DFT results

With DFT-r2SCAN, we obtain for YIn3N4 (Pm-3m) (remark: doubtful: the gap is so narrow that the bands may be crossed or inverted) a calculated minimum vertical band gap of 0.269 eV. With DFT-r2SCAN, we obtain for MgGeP<sub>2</sub> (magnesium germanium phosphide) (R-3m, rhombohedral) a cell volume per atom of 17.7 Å³/atom. With DFT-HSE06, we obtain for rutile tin dioxide a calculated E<sub>g</sub> of 2.27 eV. Measurements on it find a band gap of 3.5 eV (approximate). Calculations on Rb2SnClI5 (I4mm) (at 2 GPa) with DFT-HSE06 yield a calculated minimum vertical band gap of 0.691 eV. Calculations on B2 FeRh (Pm-3m) with optB88-vdW yield a cell volume per atom of 13.5 Å³/atom. In the lab, it shows a volume of 13.41 Å³/atom (diffraction). With PET-MAD-S 1.6 (machine-learned potential), we obtain for Zr<sub>3</sub>Ge<sub>3</sub>N<sub>8</sub> (R3, rhombohedral) a lowest optical phonon frequency at Γ (imaginary shown as negative) of 90.66 cm⁻¹. Calculations on CdSnSb<sub>2</sub> (R3m, rhombohedral) with DFT-PBE (remark: without LO-TO splitting) yield a highest optical phonon frequency at Γ of 173 cm⁻¹. Calculations on Y<sub>2</sub>CdSe<sub>4</sub> (P3m1, trigonal) (at 0.5 GPa) with DFT-PBE yield a CBM effective mass of 0.81 mₑ. Calculations on CoCuAl<sub>2</sub> (P4/mmm, tetragonal) with DFT (LDA) yield a magnetic moment per atom of 0.04 μB/atom. With DFT-PBEsol, we obtain for ZnMnS<sub>2</sub> (R3m, rhombohedral) (in the CdMnS<sub>2</sub> lattice) a CBM effective mass of 0.12 mₑ. Calculations on B20 PtAl (P213) with PET-OMat-S (machine-learned potential) yield a cell volume per atom of 14.8 Å³/atom. With DFT (LDA), we obtain for MnCoC<sub>2</sub>O<sub>6</sub> (R-3, rhombohedral) (remark: not the ground state) a ΔE<sub>f</sub> of -1.45 eV/atom. With DFT-HSE06, we obtain for CsCaF<sub>3</sub> (cesium calcium fluoride) (Pm-3m, cubic) (in the CsPbF<sub>3</sub> lattice) a calculated minimum vertical band gap of 8.144 eV. Calculations on ZnSiSb<sub>2</sub> (P3m1, trigonal) with DFT-PBEsol yield a cell volume per atom of 28.0 Å³/atom. Calculations on Ni<sub>6</sub>Ge<sub>2</sub>P (P-62m, hexagonal) (at 6 GPa) with DFT (LDA) yield a cell volume per atom of 10.8 Å³/atom. Calculations on Pb<sub>2</sub>PTaO<sub>6</sub> (Amm2, orthorhombic) with DFT-PBEsol yield a ΔE<sub>f</sub> of -1.78 eV/atom.